Computed values

[PBE+U] Gd3Ni4Si4 (space group Immm): largest spin moment on one atom = 6.930 μB
[PBE+U] rhombohedral NiO6RhSr3 (space group R-3c): largest spin moment on one atom = 1.760 μB
[PBE+U] CoF2 (space group P42/mnm), on the lattice of MnF2: largest spin moment on one atom = 2.804 μB; vs measured: unstrained CoF2 (rutile, P42/mnm): ordered moment 2.57 μB (powder, for Co, neutron diffraction)
[DFT-LDA] orthorhombic FeO4V (space group Cmcm): largest spin moment on one atom = 3.345 μB; vs measured: FeO4V (P-1): ordered moment 4.51 μB (for Fe, the largest of three sites, along the ellipse's major axis, at 2 K, by neutron diffraction)
[PBE+U] cubic Ba2CrO6Se (space group Fm-3m): largest spin moment on one atom = 3.180 μB
[DFT (PBE)] MnSeO4 (space group Cmcm), spins ferromagnetic: largest spin moment on one atom = 4.064 μB; vs measured: MnSeO4 (α, NiSO4 type, Cmcm): ordered moment 4.76 μB (for Mn, 5 K, neutron diffraction)
[PBE+U] triclinic Na4NiO6Te (space group P-1): largest spin moment on one atom = 1.770 μB
[DFT (r2SCAN)] InVSi2O6 (space group C2/c): largest spin moment on one atom = 1.940 μB
[PBE+U] AgPbFeF6 (space group P-31c): largest spin moment on one atom = 4.420 μB
[PBE+U] monoclinic AgF4Ni (space group P21/c): largest spin moment on one atom = 1.820 μB
[PBE+U] tetragonal Au2Eu2Pb (space group P4/mbm): largest spin moment on one atom = 6.750 μB
[LDA (VWN)] rhombohedral AgCrTe2 (space group R3m), (0001) plane strained biaxially by +2%: largest spin moment on one atom = 3.113 μB
[PBE+U] PbMn3O7 (space group P21/m): largest spin moment on one atom = 3.470 μB
[DFT (PBE)] tetragonal Al2Mn6Y3 (space group I-42m): largest spin moment on one atom = 2.980 μB
[DFT (PBE)] cubic Co7Sn16Zr6 (space group Fm-3m): largest spin moment on one atom = 0.620 μB
[DFT (PBE)] Cr4Pd4Ga2Si5 (space group I4/mmm): largest spin moment on one atom = 2.630 μB
[DFT (PBE)] rhombohedral Fe9Ge2Si3Y4 (space group R-3m): largest spin moment on one atom = 1.760 μB
[PBE+U] monoclinic BaCo2Mn2O8 (space group C2/m): largest spin moment on one atom = 3.120 μB
[hybrid DFT (HSE06)] rhombohedral O6RuTiV2 (space group R3): largest spin moment on one atom = 1.910 μB
[PBE+U] MnZnO2 (space group P3m1), spins alternating (10-11) planes: largest spin moment on one atom = 4.404 μB
[PBE+U] rutile MnF2 (space group P42/mnm): largest spin moment on one atom = 4.672 μB; vs measured: ordered moment 5 μB (rutile, for Mn)
[DFT (PBE)] Ca4Fe2NiC5 (space group C2/m): largest spin moment on one atom = 1.720 μB
[DFT (r2SCAN)] orthorhombic LiO4SnV (space group Imma): largest spin moment on one atom = 1.840 μB
[hybrid DFT (HSE06)] rhombohedral BiMn2O6Sb (space group R3), spin-polarized, FM: largest spin moment on one atom = 3.978 μB
[PBE+U] tetragonal Cs3F5Ni (space group P4/mbm): largest spin moment on one atom = 1.780 μB
[DFT-LDA] cubic F4InTi (space group P-43m): largest spin moment on one atom = 0.962 μB
[DFT (PBEsol)] tetragonal GeMnTe4Tl2 (space group I-42m), (001) plane strained biaxially by +1.2%: largest spin moment on one atom = 3.947 μB, energy relative to the unstrained cell = 0.725 meV/atom, mean in-plane stress, positive in tension = 0.416 GPa
[hybrid DFT (HSE06)] CrGe2MoTe6, sheet, +2% in-plane biaxial strain: largest spin moment on one atom = 3.511 μB
[DFT (r2SCAN)] orthorhombic BaCr2O10P2 (space group Fddd): largest spin moment on one atom = 2.420 μB
[PBEsol+U] rhombohedral FeGaO6Sb2 (space group R3), (0001) plane strained biaxially by -4.5%: largest spin moment on one atom = 4.135 μB
[DFT (PBEsol)] cubic CuO4Rh2 (space group Fd-3m), uniaxially strained by +0.75% along [110]: largest spin moment on one atom = 0.226 μB, energy relative to the unstrained cell = 0.152 meV/atom; vs measured: unstrained CuO4Rh2 (tetragonally distorted spinel, I41/amd): ordered moment 0.56 μB (powder, for Cu, 4 K, neutron scattering)
[LDA+U] orthorhombic O4TiV (space group Pnc2): largest spin moment on one atom = 0.993 μB